With LDA, we obtain for Sc4GaN5 (space group C2/m) (+2% biaxial strain in the (100) plane) a calculated energy band gap of 0.29 eV.
With HSE06@PBE, we obtain for YNbO4 (space group P2/c) (started as P2/c) a calculated energy band gap of 5.39 eV. In experiments on YNbO4 (C2/c), the band gap is 4.4 eV (transmittance).
Calculations on CaMn2Pb2 (space group I4/mmm, no. 139) (spins alternating (110) planes) with r²SCAN+rVV10 yield a calculated energy band gap of 0.00 eV.
With GGA-PBEsol, we obtain for SnTi2O6 (space group C2, no. 5) a calculated energy band gap of 3.67 eV.
With LAK, we obtain for Sc2InAl3N6 (space group C2/m, no. 12) a calculated energy band gap of 2.85 eV.
With HSE06, we obtain for La2LuScO6 (space group P-6m2) (on the lattice of Y2LuScO6) a calculated energy band gap of 4.88 eV.
With HSEsol, we obtain for 1T-PtS2 (space group P-3m1) (on the lattice of PtSe2) a calculated energy band gap of 0.63 eV. As measured, unstrained PtS2 (P-3m1) has a band gap of 0.95 eV.
Calculations on Pd3PtSe4S4 (space group P-1, no. 2) (-1.5% biaxial strain in the (001) plane) with GGA-PBEsol yield a calculated energy band gap of 0.16 eV.
Calculations on ordered Si0.125Ge0.875 (space group Cm, no. 8) (at 4 GPa) with GGA-PBE yield a calculated energy band gap of 0.00 eV.
With HSE06@PBE, we obtain for ordered InGa0.5Al0.5O3 (space group R3, no. 146) (+2.4% biaxial strain in the (0001) plane, other dimensions held) a calculated energy band gap of 3.12 eV.
With GLLB-SC, we obtain for YScInN3 (space group I4mm) (-1% biaxial strain in the (100) plane) a calculated energy band gap of 2.21 eV.
With HSEsol, we obtain for WTi3Se2Te6 (space group P3m1, no. 156) (on the lattice of WMo3Se2Te6) a calculated energy band gap of 0.00 eV.
Calculations on ordered In0.75Ga1.25NAs (space group P3m1, no. 156) (-0.75% uniaxial strain along [1-100]) with LDA yield a calculated energy band gap of 0.00 eV.
With LDA (VWN), we obtain for Ni2MnGa (space group Fm-3m) a calculated energy band gap of 0.00 eV. When Ni2MnGa (phase not stated) is measured, the band gap is 0 eV (metallic, no gap).
Calculations on HfTiW2Mo2 (space group Imm2) with LDA yield a calculated energy band gap of 0.00 eV.
Calculations on CdHgSSe (space group P3m1) (+1.6% uniaxial strain along [0001]) with HSE06 yield a calculated energy band gap of 0.48 eV.